DFT results

r2SCAN+rVV10 predicts that monoclinic NbTe$_{2}$ (C2/m) (biaxial ε$_{∥}$ = +1.6%, (001) plane) has a DOS within ~0.2 eV of E$_{F}$ of 0.400 states/eV per atom. r2SCAN predicts that tetragonal BaSnO$_{2}$Se (P4/mmm) (constrained to the BaSnO$_{2}$S lattice) (remark: doubtful) has a DOS within ~0.2 eV of E$_{F}$ of 0.057 states/eV per atom. rev-vdW-DF2 predicts that rhombohedral Ga$_{2}$Se$_{2}$Te (R$\bar{3}$m) has a DOS within ~0.2 eV of E$_{F}$ of 0.303 states/eV per atom. PBEsol gives CuGe4Se3Te2 (R3m) a DOS within ~0.2 eV of E$_{F}$ of 0.436 states/eV per atom. PBE predicts that hexagonal HfMoN$_{2}$ (P$\bar{6}$m2) (biaxial ε$_{∥}$ = -4.5%, (0001) plane) has a DOS within ~0.2 eV of E$_{F}$ of 0.349 states/eV per atom, a mean Fermi speed of 5.033 10⁵ m/s, an energy relative to the unstrained structure of 101.5 meV atom⁻¹ and an average in-plane normal stress (+ tensile, − compressive) of -30.16 GPa. optB88-vdW predicts that orthorhombic Fe$_{2}$PdPt$_{3}$Ni$_{2}$ (Pmmm) has a DOS within ~0.2 eV of E$_{F}$ of 0.938 states/eV per atom, a spin polarisation in the vicinity of the Fermi level of -56.75 % and a maximum spin magnetic moment on a single atom of 3.048 μB. PBE predicts that WMoN2 (P-3m1) (+1.2% biaxial strain in the (0001) plane) has a DOS within ~0.2 eV of E$_{F}$ of 0.436 states/eV per atom and a mean Fermi speed of 7.295 10⁵ m/s. PBEsol predicts that orthorhombic Ag$_{2}$CdTl (Pmm2) (uniaxial strain ∥ [100]: -3%) has a DOS within ~0.2 eV of E$_{F}$ of 0.322 states/eV per atom. PBE gives orthorhombic Zr$_{2}$MoRu$_{3}$Si$_{3}$ (Amm2) (uniaxial strain ∥ [100]: +2%) a DOS within ~0.2 eV of E$_{F}$ of 0.580 states/eV per atom. PBE gives orthorhombic FeCoPtNi (Pmmm) (uniaxial strain ∥ [001]: +0.8%) a DOS within ~0.2 eV of E$_{F}$ of 0.671 states/eV per atom, a spin polarisation in the vicinity of the Fermi level of -39.77 % and a maximum spin magnetic moment on a single atom of 2.891 μB. PBE predicts that tetragonal HfZrC$_{2}$ (P4/mmm) has a DOS within ~0.2 eV of E$_{F}$ of 0.141 states/eV per atom, a modulus of rigidity (Hill average) of 171.0 GPa, a polycrystalline Young's modulus (Hill) of 410.6 GPa, an elastic stiffness c11 of 450.8 GPa, an elastic stiffness c12 of 130.5 GPa and an elastic stiffness c13 of 104.0 GPa. r2SCAN predicts that MgAl (P2/m) (+1% uniaxial strain along [001]) has a DOS within ~0.2 eV of E$_{F}$ of 0.425 states/eV per atom. vdW-DF gives a sheet of NbWSe4 (+1% biaxial strain in its plane) a DOS within ~0.2 eV of E$_{F}$ of 0.541 states/eV per atom. LDA gives tetragonal TaVSe$_{5}$ (I4mm) a DOS within ~0.2 eV of E$_{F}$ of 0.672 states/eV per atom. PBE predicts that hexagonal LiMgPt$_{4}$ (P$\bar{6}$) has a DOS within ~0.2 eV of E$_{F}$ of 0.461 states/eV per atom. r2SCAN gives L10 CoNi (pressurized to 15 GPa) a DOS within ~0.2 eV of E$_{F}$ of 0.675 states/eV per atom, a mean Fermi speed of 4.624 10⁵ m/s, a spin polarisation in the vicinity of the Fermi level of -64.55 % and a maximum spin magnetic moment on a single atom of 1.892 μB. Experiment gives CoNi (alloy, Fm-3m) at ambient pressure an ordered moment of 1.8 μB (for Co, neutron diffuse scattering). r2SCAN predicts that WCrP2I2 (P-6m2) (on the lattice of WMoP2I2) (remark: doubtful) has a DOS within ~0.2 eV of E$_{F}$ of 0.677 states/eV per atom. LDA predicts that Fe4Co3Pd (Im-3m) (-1.5% uniaxial strain along [111]) has a DOS within ~0.2 eV of E$_{F}$ of 1.204 states/eV per atom, a spin polarisation in the vicinity of the Fermi level of -74.85 %, a maximum spin magnetic moment on a single atom of 2.622 μB, an energy relative to the unstrained structure of 2.749 meV atom⁻¹ and a σ (uniaxial, tension positive) of -5.511 GPa. r2SCAN gives cubic Ag (Fm$\bar{3}$m) a DOS within ~0.2 eV of E$_{F}$ of 0.258 states/eV per atom, a mean Fermi speed of 14.71 10⁵ m/s, a modulus of rigidity (Hill average) of 29.94 GPa, a polycrystalline Young's modulus (Hill) of 82.02 GPa, an elastic stiffness c11 of 126.0 GPa and an elastic stiffness c12 of 94.24 GPa. In the lab, Ag (Fm-3m) shows a shear modulus of 27 GPa (isotropic), a Young's modulus of 80 GPa (fcc, 293 K), a C11 of 119 GPa (single crystal) and a C12 of 93 GPa (cubic, single crystal, 298 K, adiabatic). PBE gives hexagonal FeS (P6$_{3}$/mmc) a DOS within ~0.2 eV of E$_{F}$ of 1.045 states/eV per atom and a mean Fermi speed of 2.565 10⁵ m/s. PBEsol gives rhombohedral MgFeO$_{2}$ (R$\bar{3}$m) (biaxial ε$_{∥}$ = +0.8%, (0001) plane) a DOS within ~0.2 eV of E$_{F}$ of 0.426 states/eV per atom, a mean Fermi speed of 2.096 10⁵ m/s, a spin polarisation in the vicinity of the Fermi level of -100 %, a maximum spin magnetic moment on a single atom of 3.485 μB, an energy relative to the unstrained structure of 0.969 meV atom⁻¹ and an average in-plane normal stress (+ tensile, − compressive) of 2.381 GPa. r2SCAN+D3(BJ) gives Bi2Te3-type In$_{2}$Te$_{3}$ a DOS within ~0.2 eV of E$_{F}$ of 0.225 states/eV per atom. AM05 predicts that rhombohedral CoPd (R$\bar{3}$m) has a DOS within ~0.2 eV of E$_{F}$ of 1.096 states/eV per atom, a mean Fermi speed of 3.532 10⁵ m/s, a spin polarisation in the vicinity of the Fermi level of -74.35 %, a maximum spin magnetic moment on a single atom of 1.863 μB and a relative energy E$_{rel}$ (reference: P$\bar{6}$m2 structure) of 5.33 meV atom⁻¹. In the lab, CoPd (phase not stated) shows an ordered moment of 2 μB (for Co, neutron diffraction). RPBE gives orthorhombic IrAuGe$_{2}$ (Pmn2$_{1}$) a DOS within ~0.2 eV of E$_{F}$ of 0.323 states/eV per atom.